Computed values

GGA-PBEsol run on sodium azide (NaN3) [I4/mcm] (remark: without LO-TO splitting) finished: highest zone-center phonon frequency = 2115 cm⁻¹
GGA-PBEsol run on MgBeCu2F8 [P-1] (remark: doubtful) finished: mean electron effective mass = 6.40 electron masses
SOGGA run on NaLiO [F-43m] finished: lowest optical phonon at the zone centre (negative if imaginary) = 293.6 cm⁻¹
r²SCAN run on YCuSe2 [C2/m] finished: calculated band gap = 1.4 eV
r²SCAN run on Y2LuAlO6 [R-3], +1% biaxial strain in the (10-10) plane finished: lattice constant c = 13.46 Å, density = 6.443 g/cm³, mean distance to the nearest neighbour = 2.017 Å, shortest distance from Lu to its first shell of neighbours = 2.189 Å, longest distance from Lu to its first shell of neighbours = 2.205 Å, strain normal to the (10-10) plane = -0.537 %
HSE06+D3(BJ) run on Al2Se2S [Cm] (remark: without LO-TO splitting) finished: highest zone-center phonon frequency = 476 cm⁻¹
PET-MAD-S 1.6 (machine-learned potential) run on HgZn4STe4 [R3m], +0.5% uniaxial strain along [1-100] finished: volume = 28 Å³ per atom
PET-OMAD-S (machine-learned potential) run on c-silicon (remark: without LO-TO splitting) finished: highest zone-center phonon frequency = 506 cm⁻¹ [experiment: highest zone-centre phonon = 520 cm⁻¹ (diamond cubic, single crystal, micro-Raman)]
r²SCAN run on Mg2NiN2 [C2/m], +1.5% biaxial strain in the (001) plane finished: lattice constant a = 10.57 Å, lattice constant b = 4.165 Å, lattice constant c = 6.645 Å, density = 3.666 g/cm³, mean distance to the nearest neighbour = 1.933 Å, shortest distance from Ni to its first shell of neighbours = 1.793 Å
r2SCAN+rVV10 run on Na2TeI6 [P-31m] (remark: doubtful) finished: hole mass (harmonic mean over directions) = 1.815 m_e
GGA-PBEsol run on MgRhCu2 [I-4m2] finished: resistivity times mean free path, ρλ (mean over directions) = 10.12 10⁻¹⁶ Ω m², resistivity times mean free path, ρλ (in the basal plane) = 10.58 10⁻¹⁶ Ω m², resistivity times mean free path, ρλ (along c) = 9.314 10⁻¹⁶ Ω m², Poisson's ratio (Hill average) = 0.343, longitudinal speed of sound in a polycrystal = 5.103 km/s, transverse speed of sound in a polycrystal = 2.493 km/s
r²SCAN run on ScInSe2 [P63/mmc] finished: lowest optical phonon at the zone centre (negative if imaginary) = 35.40 cm⁻¹
N12 run on ZnGeN2 [P63/mmc] (remark: doubtful: the cell isn't fully relaxed) finished: volume = 13 Å³ per atom [experiment: ZnGeN2 (Pna21): volume = 11.40 Å³/atom (diffraction)]
r²SCAN run on W3MoRu2 [Cmmm] finished: volume = 15 Å³ per atom
SevenNet-0+D3(BJ) (machine-learned potential) run on lutetium tantalate (LuTaO4) [I41/a] finished: lowest optical phonon at the zone centre (negative if imaginary) = 71.00 cm⁻¹
rVV10 run on NbPtS2Se2 [P-3m1] finished: density of states within about 0.2 eV of the Fermi level = 0.524 states/eV per atom, shear modulus (Hill average) = 23.59 GPa, Young's modulus (Hill average) = 60.01 GPa, elastic constant C11 = 127.0 GPa, elastic constant C12 = 38.86 GPa, elastic constant C13 = 22.22 GPa